First-principles data

perovskite BaZrS3 (Pnma) was studied in r²SCAN, where its mean atomic volume equals 25 Å³ per atom.

In experiments on AgPd(IO3)3 (P-1), the volume is 15.61 Å³/atom (173 K, diffraction). Within LDA, AgPd(IO3)3 (No. 2) is found to have a mean atomic volume of 14 Å³ per atom.

In experiments on Ba2B10O17 (P-1), the volume is 10.64 Å³/atom (296 K, diffraction). Within LDA, Ba2B10O17 (No. 2) is found to have a mean atomic volume of 10 Å³ per atom.

Experiment gives CsGeB3O7 (Pna21) a volume of 13.69 Å³/atom (293 K, diffraction). CsGeB3O7 (No. 33) was studied in HSEsol, where its mean atomic volume equals 14 Å³ per atom.

In the lab, TiO2 (P42/mnm) shows a volume of 10.41 Å³/atom (diffraction). rutile TiO2 (No. 136) was studied in PBE0, where its mean atomic volume equals 10 Å³ per atom.

In experiments on TiCl4 (P21/c), the volume is 29.62 Å³/atom (150 K, diffraction). Within PET-OMATPES (a learned potential that was trained on r²SCAN), at its own relaxed structure and not DFT's, TiCl4 (No. 14) is found to have a mean atomic volume of 32 Å³ per atom.

When Ba2SiO4 (Pnma) is measured, the volume is 15.84 Å³/atom (diffraction). Within revPBE+D3, orthorhombic Ba2SiO4 (No. 62) is found to have a mean atomic volume of 16 Å³ per atom.

Experiment gives CeAl2 (Fd-3m) a volume of 21.74 Å³/atom (diffraction). cubic Laves phase CeAl2 was studied in HSE, where its mean atomic volume equals 22 Å³ per atom.

Experimentally, Li2ZnGe (F-43m) has a volume of 14.28 Å³/atom (diffraction). Within B3LYP, Li2ZnGe (No. 216) is found to have a mean atomic volume of 15 Å³ per atom.

K2Sn2S5 (No. 15) was studied in HSE, where its mean atomic volume equals 27 Å³ per atom.

Measurements on Pb4Ga4GeS12 (P-421c) find a volume of 23.43 Å³/atom (293 K, diffraction). Within LDA, Pb4Ga4GeS12 (P-421c) is found to have a mean atomic volume of 22 Å³ per atom.

Experiment gives Sm (R-3m) a volume of 33.12 Å³/atom (diffraction). Within r²SCAN+D4, rhombohedral Sm is found to have a mean atomic volume of 34 Å³ per atom.

When ICl (P21/c) is measured, the volume is 35.72 Å³/atom (diffraction). Within GGA-PBE, ICl (No. 14) (remark: it relaxed far from the starting structure) is found to have a mean atomic volume of 50 Å³ per atom.

Within AM05, LiBH4 (Pnma) is found to have a mean atomic volume of 9 Å³ per atom.

Experiment gives V5Si3 (I4/mcm) a volume of 13.21 Å³/atom (diffraction). Within r²SCAN+D4, V5Si3 (I4/mcm) is found to have a mean atomic volume of 13 Å³ per atom.

Within optB86b-vdW, Ta2NiS5 (No. 63) is found to have a mean atomic volume of 19 Å³ per atom.

Measurements on TlI (Pm-3m) find a volume of 36.99 Å³/atom (diffraction). Within vdW-DF3-opt2, cubic TlI is found to have a mean atomic volume of 37 Å³ per atom.

Within r²SCAN+rVV10, Heusler Pd2ZrAl is found to have a mean atomic volume of 16 Å³ per atom.

As measured, Cs2HgSn3S8 (P212121) has a volume of 30.25 Å³/atom (293 K, diffraction). Cs2HgSn3S8 (No. 19) was studied in revPBE (remark: it relaxed far from the starting structure), where its mean atomic volume equals 39 Å³ per atom.

ScAg2 (I4/mmm) was studied in MACE-MPA-0 (a learned potential that was trained on PBE), at its own relaxed structure and not DFT's, where its mean atomic volume equals 19 Å³ per atom.

Measurements on Eu2W3O12 (C2/c) find a volume of 13.89 Å³/atom (diffraction). Eu2W3O12 (No. 15) was studied in r²SCAN+D3, where its mean atomic volume equals 14 Å³ per atom.

Experiment gives Tl2O3 (Ia-3) a volume of 14.65 Å³/atom (diffraction). Within vdW-DF3-opt2, bixbyite-type Tl2O3 is found to have a mean atomic volume of 15 Å³ per atom.

Experiment gives BaIrO3 (Pm-3m) a volume of 13.79 Å³/atom (diffraction). Within r²SCAN, cubic perovskite BaIrO3 is found to have a mean atomic volume of 13 Å³ per atom.

As measured, KBO2 (R-3c) has a volume of 14.37 Å³/atom (diffraction). Within r²SCAN, KBO2 (No. 167) is found to have a mean atomic volume of 14 Å³ per atom.

In experiments on MoF5 (C2/m), the volume is 14.65 Å³/atom (diffraction). Within r²SCAN0, MoF5 (No. 12) is found to have a mean atomic volume of 15 Å³ per atom.

In the lab, RbY(TeO3)2 (Pnma) shows a volume of 17.90 Å³/atom (298 K, diffraction). RbY(TeO3)2 (No. 62) was studied in HSEsol, where its mean atomic volume equals 18 Å³ per atom.

As measured, Tl2S (R3) has a volume of 28.71 Å³/atom (diffraction). Within r²SCAN+D3, carlinite (Tl2S) is found to have a mean atomic volume of 29 Å³ per atom.

LaAu (Pnma) was studied in BEEF-vdW, where its mean atomic volume equals 29 Å³ per atom.

Experiment gives KCu3S2 (C2/m) a volume of 18.23 Å³/atom (diffraction). KCu3S2 (C2/m) was studied in B3LYP (remark: it relaxed far from the starting structure), where its mean atomic volume equals 21 Å³ per atom.

As measured, Bi2Se3 (R-3m) has a volume of 28.38 Å³/atom (diffraction). Within LAK, α-Bi2Se3 is found to have a mean atomic volume of 32 Å³ per atom.

Experiment gives Nb3Se5Cl7 (P21/m) a volume of 24.81 Å³/atom (diffraction). Within PBE0, Nb3Se5Cl7 (No. 11) (remark: it relaxed far from the starting structure) is found to have a mean atomic volume of 31 Å³ per atom.

When YCd4O(BO3)3 (Cm) is measured, the volume is 11.94 Å³/atom (293 K, diffraction). YCd4O(BO3)3 (No. 8) was studied in B3LYP, where its mean atomic volume equals 12 Å³ per atom.